Computed values

With PET-MAD-S 1.6+D3(BJ) (machine-learned potential), we obtain for ordered MoS1.25Te0.75 in Pm, no. 6 (+2% uniaxial strain along [010]) a volume of 20.9 Å^3/atom.
With GGA-PBEsol, we obtain for FeCO3 in R-3c (at 5 GPa) a volume of 9.0 Å^3/atom. Experiment gives FeCO3 (R-3c) at ambient pressure a volume of 9.77 Å³/atom (diffraction).
With GGA-PBEsol, we obtain for BaSrTi2S6 in P-6m2, no. 187 a volume of 21.4 Å^3/atom.
With RPBE, we obtain for Cd4Se3S in Pm-3m (+2% biaxial strain in the (001) plane) a volume of 24.5 Å^3/atom.
Calculations on TaNbCN in R3m, no. 160 with GGA-PBE yield a volume of 11.1 Å^3/atom.
Calculations on Ta2Nb4C3 in C2/m (C2/m order with 44% unlike pairs) with LDA yield a volume of 13.5 Å^3/atom.
With GGA-PBE, we obtain for Sr2ScS3F in I4mm, no. 107 (at 1.5 GPa) a volume of 24.0 Å^3/atom.
With r²SCAN, we obtain for BaGa2H2 in P-3m1, no. 164 a volume of 17.5 Å^3/atom. In experiments on BaGa2H2 (P-3m1), the volume is 17.40 Å³/atom (diffraction).
With PET-OMat-S (machine-learned potential), we obtain for ordered Mg0.5Zn0.5O in R-3m, no. 166 (-2.4% uniaxial strain along [1-100]) a volume of 9.8 Å^3/atom.
Calculations on InGa2AlO6 in R3, no. 146 (-4.5% biaxial strain in the (0001) plane) with MACE-MPA-0 (machine-learned potential) yield a volume of 9.8 Å^3/atom.
With GGA-PBE, we obtain for ZnBi2O6 in Pmn21, no. 31 (-2.4% uniaxial strain along [010]) a volume of 13.9 Å^3/atom.
With PET-OMat-S (machine-learned potential), we obtain for In2FeF4 in I4/mmm, no. 139 (remark: doubtful: it relaxed to a cell whose proportions differ from the given one's by over 8%) a volume of 17.9 Å^3/atom.
Calculations on Mg4As2S in P3m1 (P3m1 order with 50% unlike pairs) with PET-OMat-S (machine-learned potential) yield a volume of 27.6 Å^3/atom.
Calculations on orthorhombic caesium calcium iodide in Pnma, no. 62 with PET-OMAD-S (machine-learned potential) yield a volume of 42.2 Å^3/atom.
With LDA, we obtain for Na2PbGeO4 in P-3m1 (at 4 GPa) a volume of 14.7 Å^3/atom.
Calculations on HfZrN in Cmmm, no. 65 with GGA-PBEsol yield a volume of 15.4 Å^3/atom.
Calculations on Ru2Co3Au3 in P4mm, no. 99 with MACE-MPA-0 (machine-learned potential) yield a volume of 14.5 Å^3/atom.
Calculations on Mg2WB6 in P6/mmm, no. 191 with PET-OMat-S (machine-learned potential) yield a volume of 9.3 Å^3/atom.
Calculations on full-Heusler CrCo2Ge (at 8 GPa) with GGA-PBEsol yield a volume of 11.0 Å^3/atom.
With LDA, we obtain for BNT (NaBiTi2O6) in P4mm, no. 99 (+0.5% biaxial strain in the (001) plane) a volume of 11.7 Å^3/atom.
Calculations on In2Ga2AsSb3 in Cm, no. 8 (+0.5% biaxial strain in the (001) plane) with GGA-PBEsol yield a volume of 30.1 Å^3/atom.
Calculations on ordered Si0.5Ge0.5 in C2/m, no. 12 (+1.5% biaxial strain in the (100) plane) with GGA-PBE yield a volume of 22.6 Å^3/atom.
Calculations on LiCo2GaO4 in C2/m, no. 12 with r²SCAN yield a volume of 9.7 Å^3/atom.
Calculations on geikielite (MgTiO3) in R-3 (at 9 GPa) with PET-OMAD-S+D3(BJ) (machine-learned potential) yield a volume of 9.5 Å^3/atom. Measurements on MgTiO3 (R-3) at ambient pressure find a volume of 10.26 Å³/atom (diffraction).